First-principles data

[hybrid DFT (HSE06)] orthorhombic MgCdTe2 (space group #26): calculated minimum vertical gap between the valence and conduction bands = 2.42 eV
[DFT (r2SCAN)] YMn6Au3 (space group P4/mmm): net spin moment = 0.00 μB/atom
[DFT (r2SCAN)] Sr3BiO3I3 (space group P21/m): ion-clamped dielectric constant (r²SCAN) = 3.70
[hybrid DFT (HSE06)] monoclinic PtAl2I8 (space group #12): calculated minimum vertical gap between the valence and conduction bands = 2.75 eV
[hybrid DFT (HSE06)] wurtzite manganese monoxide: calculated energy band gap = 1.97 eV [experimental value: MnO (Fm-3m): band gap = 4.1 eV (powder, O K-edge x-ray emission and absorption)]
[DFT (r2SCAN)] orthorhombic KBaIr2Ge6 (space group #38): net spin moment = 0.00 μB/atom
[hybrid DFT (HSE06)] CsTaO3 (space group Pm-3m): calculated minimum vertical gap between the valence and conduction bands = 3.12 eV
[r2SCAN+D4] (SOCl2)(PO2Cl3) (space group P1): mean atomic volume = 23.1 Å³/atom
[DFT (PBE)] tetragonal Pd5In6 (space group #123): mean atomic volume = 19.3 Å³/atom
[r2SCAN+U] monoclinic CsCoF6 (space group #12): theoretical density = 3.68 g/cm3, formation energy with respect to competing phases = -28 meV per atom
[r2SCAN+U] tetragonal Sr2NiRhO6 (space group #87): formation enthalpy = -1.91 eV per atom
[DFT (PBE)] monoclinic AgNdS2 (space group #14): theoretical density = 5.92 g/cm3, formation energy with respect to competing phases = 5 meV per atom
[r2SCAN+rVV10] Ra4S3 (space group Pm-3m): net spin moment = 0.00 μB/atom
[DFT (PBEsol)] CdVI4 (space group Cm): mean atomic volume = 39.7 Å³/atom
[r2SCAN+U] triclinic NaFe2F6 (space group #1): mean atomic volume = 12.5 Å³/atom
[DFT (r2SCAN)] triclinic Co4Ge2P7S3 (space group #1): net spin moment = 0.00 μB/atom